Computed values

At the TM level, Sn3Ag2Au4 (space group C2/m) shows a volume of 19.4 Å³/atom. In experiments on unstrained Cu2ZnSnS4 (I-4), the volume is 20.02 Å³/atom (293 K, diffraction). At the r²SCAN level, stannite copper zinc tin sulphide (uniaxial strain ε = +0.75% along [110]) shows a volume of 19.9 Å³/atom. Experiment gives NbSe2 (P-6m2) a volume of 21.56 Å³/atom (diffraction). At the r2SCAN+D3(BJ) level, 1T-niobium(IV) selenide shows a volume of 21.9 Å³/atom. At the r²SCAN level, Hf2NbTl (space group Cmcm) shows a volume of 20.8 Å³/atom. According to PBE+U, Eu3GaSn2Sb (space group Cmce) has a volume of 34.0 Å³/atom. According to r²SCAN, Al5InP3Sb3 (space group P3m1) (biaxially strained by +0.8% in the (0001) plane) has a volume of 25.9 Å³/atom. At the r²SCAN level, LiSrP (space group P63/mmc) shows a volume of 22.2 Å³/atom. According to GGA-PBEsol, CuLaCaAsP (space group Cm) has a volume of 24.2 Å³/atom. According to PET-OMat-S (machine-learned potential), Mg4Au3 (space group I4/mmm) has a volume of 18.9 Å³/atom. At the TM level, Zn2Si (space group Fm-3m) shows a volume of 16.0 Å³/atom. In the lab, unstrained Tl3AsS3 (R3m) shows a volume of 26.41 Å³/atom (diffraction). At the GGA-PBEsol level, Tl3AsS3 (space group R3m) (biaxially strained by -0.8% in the (0001) plane) shows a volume of 25.5 Å³/atom. At the GGA-PBEsol level, Co3FeSc2 (space group R-3m) shows a volume of 13.1 Å³/atom. At the HSE level, Co3CuSe4S4 (space group C2/m) shows a volume of 17.1 Å³/atom. When unstrained Mg2V2O7 (P21/c) is measured, the volume is 11.74 Å³/atom (diffraction). At the PET-OMAD-S (machine-learned potential) level, α-Mg2V2O7 (space group P21/c) (-3% uniaxial strain along [010]) shows a volume of 11.6 Å³/atom. At the rVV10 level, C5H4N2O3Te2 (space group P-1) shows a volume of 13.4 Å³/atom. According to PET-OMat-S (machine-learned potential), Zr5BSn3 (space group P63/mcm) (uniaxial strain ε = -1% along [1-100]) has a volume of 20.4 Å³/atom. At the PET-MAD-S 1.6 (machine-learned potential) level, CsIF2 (space group P63/mmc) shows a volume of 33.2 Å³/atom. According to optB88-vdW, Ti3ScP2 (space group I4mm) has a volume of 15.6 Å³/atom. At the HSE level, Al9NiRu2Ti4 (space group P4mm) (uniaxial strain ε = +2% along [001]) shows a volume of 14.8 Å³/atom. According to GGA-PBEsol, MnPt4Pd3 (space group I4/mmm) has a volume of 14.6 Å³/atom. According to r²SCAN, ZrCo2Si2 (space group I4/mmm) (uniaxial strain ε = -2% along [100]) has a volume of 13.2 Å³/atom. At the GGA-PBEsol level, ordered MgSe0.8Te0.2 (space group I4/mmm) shows a volume of 21.4 Å³/atom. According to HSE, Mg2VO3 (space group Immm) (-2% uniaxial strain along [010]) has a volume of 9.4 Å³/atom. According to GGA-PBEsol, Al2Rh3Ru3 (space group Pmmm) has a volume of 13.5 Å³/atom. According to PET-OMAD-S (machine-learned potential), PdPtAuZn (space group I4/mmm) has a volume of 14.8 Å³/atom. As measured, Pb3U (Pm-3m) has a volume of 27.49 Å³/atom (diffraction). At the r²SCAN level, AuCu3-type Pb3U (space group Pm-3m) (remark: not the ground state; doubtful: the cell isn't fully relaxed) shows a volume of 26.9 Å³/atom. At the CHGNet 0.3.0 (machine-learned potential) level, discandium carbide (space group P-3m1) (biaxially strained by -2.25% in the (0001) plane) shows a volume of 17.5 Å³/atom. At the HSEsol+SOC level, CaLaSe2 (space group P4/mmm) (+1.5% biaxial strain in the (001) plane) shows a volume of 27.2 Å³/atom. At the GGA-PBEsol level, NiZr2Si (space group P-1) shows a volume of 17.0 Å³/atom. As measured, AgAlSe2 (I-42d) has a volume of 23.83 Å³/atom (diffraction). According to PET-MAD-S 1.6 (machine-learned potential), silver aluminium diselenide (space group P3m1) has a volume of 21.4 Å³/atom. At the GGA-PBEsol level, Sn2Au2ScY (space group P3m1) shows a volume of 21.8 Å³/atom. At the PET-OMAD-S+D3(BJ) (machine-learned potential) level, monochlorogermane (space group Cmc21) (under 4 GPa pressure) shows a volume of 11.6 Å³/atom.